Calculated properties

1. BCu₃S₄ (P4̄3m, cubic): r2SCAN bulk modulus B_0 104 GPa
2. YScN2 (R-3m): r2SCAN bulk modulus B_0 187 GPa
3. Al₃KP₄Sn (R3m, rhombohedral): r2SCAN+rVV10 bulk modulus B_0 62 GPa
4. NH4In4IBr4 (P21/m): r2SCAN+rVV10 bulk modulus B_0 17 GPa
5. Sc2IrZn (Fm-3m): PBEsol bulk modulus B_0 130 GPa
6. Sb₂Te₃ (antimony(III) telluride) (P3̄m1, trigonal): r2SCAN+rVV10 bulk modulus B_0 30 GPa [lab value: Sb2Te3 (R-3m): bulk modulus 40 GPa (equation of state with B' = 4.0)]
7. TiSiO₄ (titanium orthosilicate) (Cmmm, orthorhombic): r2SCAN bulk modulus B_0 269 GPa
8. Nb4CoGe (P4/mcc): r2SCAN bulk modulus B_0 194 GPa
9. Be₂GeS₄ (I4̄2m, tetragonal): r2SCAN+rVV10 bulk modulus B_0 66 GPa
10. AgAs₂CaH₂InSr (Pmna, orthorhombic): r2SCAN bulk modulus B_0 46 GPa
11. Ba₂H₅Ir (P4/nmm, tetragonal): r2SCAN bulk modulus B_0 39 GPa
12. CoO₄PTl (P2₁, monoclinic): r2SCAN+U bulk modulus B_0 43 GPa
13. AgAlHg₂Te₄ (I4̄2m, tetragonal): r2SCAN+rVV10 bulk modulus B_0 46 GPa
14. LaOSi (R3̄m, rhombohedral): LDA bulk modulus B_0 98 GPa
15. Ni4CuBe8 (R-3m): r2SCAN bulk modulus B_0 169 GPa
16. MgNbP₅Sc₃ (P6₃mc, hexagonal): r2SCAN bulk modulus B_0 102 GPa